DFT results

Crystal & Symmetry & Case & Functional & Remark & Result & expt. \\
\hline
orthorhombic In2 Sn2 Sr3 & Immm, #71 & (100) facet, t$_{film}$ = 11.4 Å & DFT (r2SCAN) & - & density of states within about 0.2 eV of the Fermi level 0.818 states/eV per atom & - \\
PrRh2Si2 & I4/mmm & - & hybrid DFT (HSE06) & - & density of states within about 0.2 eV of the Fermi level 0.301 states/eV per atom; spin polarisation near the Fermi level 3.62 %; largest spin moment on one atom 2.013 μB & ordered moment 2.99 μB (polycrystal, for Pr, neutron diffraction) \\
orthorhombic Al1 Co2 Zr2 & Immm, #71 & (100) facet, t$_{film}$ = 8.0 Å & hybrid DFT (HSE06) & - & density of states within about 0.2 eV of the Fermi level 0.581 states/eV per atom & - \\
tetragonal Hf1 In2 & I4$_1$/amd, #141 & (001) facet, t$_{film}$ = 6.7 Å & DFT (PBEsol) & - & density of states within about 0.2 eV of the Fermi level 0.557 states/eV per atom & - \\
orthorhombic In1 Ni2 Zr2 & Cmmm, #65 & - & DFT (PBEsol) & - & density of states within about 0.2 eV of the Fermi level 0.713 states/eV per atom; shear modulus (Hill average) 55.26 GPa; Young's modulus (Hill average) 144.3 GPa; Poisson's ratio (Hill average) 0.306; longitudinal speed of sound in a polycrystal 4.971 km/s; transverse speed of sound in a polycrystal 2.628 km/s & - \\
AgCu & P4/nmm & (100) surface, 8.5 Å film & hybrid DFT (HSE06) & - & density of states within about 0.2 eV of the Fermi level 0.242 states/eV per atom & - \\
ScFeSi & I4/mmm & (100) surface, 3.8 Å film & hybrid DFT (HSE06) & - & density of states within about 0.2 eV of the Fermi level 0.389 states/eV per atom; spin polarisation near the Fermi level -30.85 %; largest spin moment on one atom 3.007 μB & - \\
monoclinic Co2 Fe1 & C2/m, #12 & - & HSEsol & - & density of states within about 0.2 eV of the Fermi level 0.339 states/eV per atom; spin polarisation near the Fermi level -31.83 %; largest spin moment on one atom 3.130 μB & - \\
tetragonal Al3 Co1 Cu1 Ni1 & P4mm, #99 & - & DFT (LDA) & - & density of states within about 0.2 eV of the Fermi level 0.388 states/eV per atom; spin polarisation near the Fermi level 5.64 %; largest spin moment on one atom 0.253 μB & - \\
cubic Pu1 Sb1 & Fm$\bar{3}$m, #225 & - & WC & - & density of states within about 0.2 eV of the Fermi level 4.248 states/eV per atom; mean Fermi velocity 0.663 10⁵ m/s; spin polarisation near the Fermi level 97.07 %; largest spin moment on one atom 4.868 μB & ordered moment 0.63 μB (for Pu) \\
hexagonal ordered Hf$_{0.5}$Ti$_{0.5}$Pd$_2$Al & P$\bar{6}$m2, #187 & (11$\bar{2}$0) facet, t$_{film}$ = 10.6 Å & rev-vdW-DF2 & - & density of states within about 0.2 eV of the Fermi level 0.760 states/eV per atom & - \\
tetragonal Au1 Cu1 Pt4 & P4/mmm, #123 & (110) facet, t$_{film}$ = 5.9 Å & hybrid DFT (HSE06) & - & density of states within about 0.2 eV of the Fermi level 0.565 states/eV per atom & - \\
rhombohedral Mg1 Pd2 Sr1 & R$\bar{3}$m, #166 & (10$\bar{1}$0) facet, t$_{film}$ = 7.8 Å & DFT (r2SCAN) & doubtful & density of states within about 0.2 eV of the Fermi level 0.511 states/eV per atom & - \\
hexagonal Al3 Ir1 Pd2 Y3 & P$\bar{6}$2m, #189 & (10$\bar{1}$0) facet, t$_{film}$ = 6.0 Å & HISS & - & density of states within about 0.2 eV of the Fermi level 0.416 states/eV per atom & - \\
rhombohedral O1 V1 & R$\bar{3}$m, #166 & (11$\bar{2}$0) facet, t$_{film}$ = 6.6 Å & hybrid DFT (HSE06) & - & density of states within about 0.2 eV of the Fermi level 0.223 states/eV per atom; spin polarisation near the Fermi level 100 %; largest spin moment on one atom 2.506 μB & - \\
tetragonal Fe2 Ni3 Pt5 & P4/mmm, #123 & (110) facet, t$_{film}$ = 7.6 Å & DFT (r2SCAN) & - & density of states within about 0.2 eV of the Fermi level 0.950 states/eV per atom; spin polarisation near the Fermi level -60.08 %; largest spin moment on one atom 3.549 μB & - \\
Ni6SiS2 & I4mm & (100) surface, 6.9 Å film & DFT (PBEsol) & - & density of states within about 0.2 eV of the Fermi level 0.757 states/eV per atom & - \\
IrNi & R-3m & (10-10) surface, 5.3 Å film & r2SCAN+rVV10 & - & density of states within about 0.2 eV of the Fermi level 1.228 states/eV per atom; spin polarisation near the Fermi level -27.67 %; largest spin moment on one atom 0.977 μB & - \\
ZrWSi & Pnma & (100) surface, 10.4 Å film & DFT (r2SCAN) & - & density of states within about 0.2 eV of the Fermi level 0.610 states/eV per atom & - \\
orthorhombic Hf2 Mo1 Zn2 & Cmmm, #65 & (100) facet, t$_{film}$ = 7.3 Å & DFT (PBEsol) & doubtful & density of states within about 0.2 eV of the Fermi level 1.154 states/eV per atom & - \\
hexagonal Cr1 Mo2 N4 V1 & P$\bar{6}$m2, #187 & (11$\bar{2}$0) facet, t$_{film}$ = 6.9 Å & DFT (r2SCAN) & - & density of states within about 0.2 eV of the Fermi level 0.649 states/eV per atom & - \\
tetragonal Ru5 Ta4 Zn1 & P4/mmm, #123 & (110) facet, t$_{film}$ = 6.7 Å & HSE12 & doubtful & density of states within about 0.2 eV of the Fermi level 0.475 states/eV per atom & - \\
orthorhombic Ni1 Sc1 Sn1 & Pnma, #62 & (100) facet, t$_{film}$ = 9.9 Å & HSE12 & - & density of states within about 0.2 eV of the Fermi level 0.258 states/eV per atom & - \\
Nb5Se4 & I4/m & - & HSE03 & - & density of states within about 0.2 eV of the Fermi level 0.437 states/eV per atom & - \\